TiTaWCu (F-43m, cubic) by DFT (r2SCAN) => volume per atom 15.6 Å^3/atom
GaAl3N4 (P3m1, trigonal), pressurized to 10 GPa by DFT-PBEsol => volume per atom 10.2 Å^3/atom
LuZnGa3 (I4mm, tetragonal) by PET-OMAD-S (machine-learned potential) => volume per atom 17.9 Å^3/atom
MoRh (Cmmm, orthorhombic) by DFT (r2SCAN) => volume per atom 14.5 Å^3/atom
YScZn4 (C2/m, monoclinic) by DFT (r2SCAN) => volume per atom 18.0 Å^3/atom
Al4PAs3 (R3m, rhombohedral), +2% equibiaxial strain in (0001) by WC => volume per atom 22.9 Å^3/atom
ZrMoN (P4/nmm), -1% uniaxial strain along [110] by DFT-PBEsol => volume per atom 13.1 Å^3/atom
Rb3K3TeS2Se3 (R3, rhombohedral), ε_[1-100] = -0.75%, uniaxial by DFT-PBEsol => volume per atom 35.5 Å^3/atom
Ti6Cd2Cu (Fmmm, orthorhombic) by WC => volume per atom 16.8 Å^3/atom
Sc3Pd2Pt (P4/mmm) by MACE-MPA-0 (machine-learned potential) => volume per atom 18.1 Å^3/atom
PdAl2 (Fm-3m, cubic) by PET-OMat-S (machine-learned potential) => volume per atom 17.5 Å^3/atom
YPt3P (P4mm, tetragonal) by DFT (r2SCAN) => volume per atom 17.3 Å^3/atom
Ca3MgO (Pm-3m, cubic) by r2SCAN+D3(BJ) => volume per atom 24.1 Å^3/atom
MgHgS2 (P-4m2, tetragonal), ε_[100] = -1%, uniaxial by DFT-PBEsol => volume per atom 23.8 Å^3/atom
GeSnS3Te (P3m1, trigonal) by DFT (LDA) => volume per atom 21.6 Å^3/atom
TiWGe (P-62m, hexagonal) by DFT-PBEsol => volume per atom 15.4 Å^3/atom
Ti3AuN (Pm-3m) by DFT (r2SCAN) => volume per atom 14.0 Å^3/atom
BeAgAuGeS4 (I-4, tetragonal) by DFT-PBEsol => volume per atom 19.1 Å^3/atom
LaYCu2Ga2 (P-3m1, trigonal) by vdW-DF2 => volume per atom 22.6 Å^3/atom
Zn7Al (P-6m2) by PET-MAD-S 1.6 (machine-learned potential) => volume per atom 15.2 Å^3/atom
MgNbPt2 (P4/mmm, tetragonal) by r2SCAN-L => volume per atom 16.0 Å^3/atom
YHTeSe (Pm, monoclinic) by r2SCAN+D3(BJ) => volume per atom 27.0 Å^3/atom
hcp Cu (P63/mmc) by SCAN => volume per atom 11.4 Å^3/atom [experiment: Cu (Fm-3m): volume = 11.81 Å³/atom (diffraction)]
Hg5S2Se2Te (R3m, rhombohedral) by HISS => volume per atom 28.5 Å^3/atom
CuNiO2 (C2/m, monoclinic) by DFT (r2SCAN) => volume per atom 10.3 Å^3/atom
CuHg2GaSeS3 (P1, triclinic) by vdW-DF-cx => volume per atom 23.1 Å^3/atom
HfTiO (P3m1, trigonal) by r2SCAN+rVV10 => volume per atom 13.6 Å^3/atom
Sr3ZnN2O (P4/mmm, tetragonal) by WC => volume per atom 18.1 Å^3/atom
Cr2InB2 (Cmmm, orthorhombic), ε_[010] = +1.5%, uniaxial by SevenNet-l3i5 (machine-learned potential) => volume per atom 11.4 Å^3/atom
Cd2HgSeTe2 (Cm) by PET-OMat-S (machine-learned potential) => volume per atom 34.3 Å^3/atom
Bi2Te3-type In2Te3 (R-3m, rhombohedral), ε_[0001] = +2.4%, uniaxial by rVV10 => volume per atom 32.6 Å^3/atom [experiment: unstrained In2Te3 (F-43m): volume = 35.18 Å³/atom (diffraction)]
PdAgO2 (C2/m, monoclinic) by MACE-MPA-0 (machine-learned potential) => volume per atom 14.5 Å^3/atom